Calculated properties

HfSiO4 (P63mc), (10-10) surface, 5.1 Å film / GGA-PBEsol / γ_surf: 0.42 J/m²
rock-salt scandium monosulfide (Fm-3m, No. 225) / rev-vdW-DF2 / calculated electronic band gap: 0.00 eV [measured: band gap = 0 eV (metallic, no gap)]
Fe3Co2Al (P4/mmm, No. 123) / r2SCAN meta-GGA / DOS within ~0.2 eV of E_F: 0.658 states/eV per atom / spin polarization near the Fermi level: -56.44 % / largest atomic spin magnetic moment: 2.939 μB
indium(I) chloride(100) slab (Cmcm, No. 63), film thickness 6.4 Å / r2SCAN meta-GGA / IP: 5.37 eV
Pd (Fm-3m), (111) surface, 11.2 Å film / RPBE / electron work function: 4.85 eV [measured: work function = 5.44 eV ((111) face)]
VSe2, Al substituting for V in a sheet, under +1.6% of biaxial strain in its plane, 1 in 12 / GGA-PBEsol (remark: not the ground state) / DOS within ~0.4 eV of E_F: 0.573 states/eV per atom / spin polarization near the Fermi level: 1.11 % / largest atomic spin magnetic moment: 0.846 μB
6R-lead iodide, 2D slab, 2L / PBE+D3(BJ) / IP: 6.24 eV
Sn2BiSb3Te8 (Cm, No. 8) / revPBE / calculated direct band gap: 0.160 eV
MnFePdNi(110) slab (Pmm2, No. 25), film thickness 6.4 Å / DFT-LDA / electron work function: 4.86 eV
B2NP (R3m) / GGA-PBE / cell volume per atom: 8.9 A^3/atom
TiVS2, slab cut parallel to the (010) plane, thickness ≈ 12 Å, indices referred to the ordered cell, Cr substituted for the outermost Ti / GGA-PBEsol (remark: doubtful) / average distance from each atom to its closest neighbor: 2.297 Å / separation of the outermost nuclei along the surface normal: 10.25 Å / distance from a substituent to the closest unsubstituted atom of the slab: 2.215 Å
2H-WSe2 (P63/mmc), Te substituting for Se, 1 in 16 / r²SCANh / calculated largest gap near E_F: 1.444 eV / calculated HOMO-LUMO gap: 1.444 eV [measured: undoped WSe2 (P63/mmc): band gap = 1.25 eV (an indirect gap, at an unstated temperature)]
vanadyl phosphate (C2/m, No. 12), Si dopant on a P site, sublattice concentration 1/4 / GGA-PBE / calculated largest gap near E_F: 1.767 eV / calculated HOMO-LUMO gap: 0.000 eV
cubic zirconium oxysulfide, Se dopant on a S site, sublattice concentration 1/8 / GGA-PBE / ΔE_sub: 0.52 eV
Y2Si3N4O3 melilite / HSE06@PBE / calculated electronic band gap: 4.16 eV
NiCu(100) slab (C2/m, No. 12), film thickness 12.1 Å / vdW-DF-C09 / DOS within ~0.2 eV of E_F: 1.133 states/eV per atom / spin polarization near the Fermi level: -50.53 % / largest atomic spin magnetic moment: 0.345 μB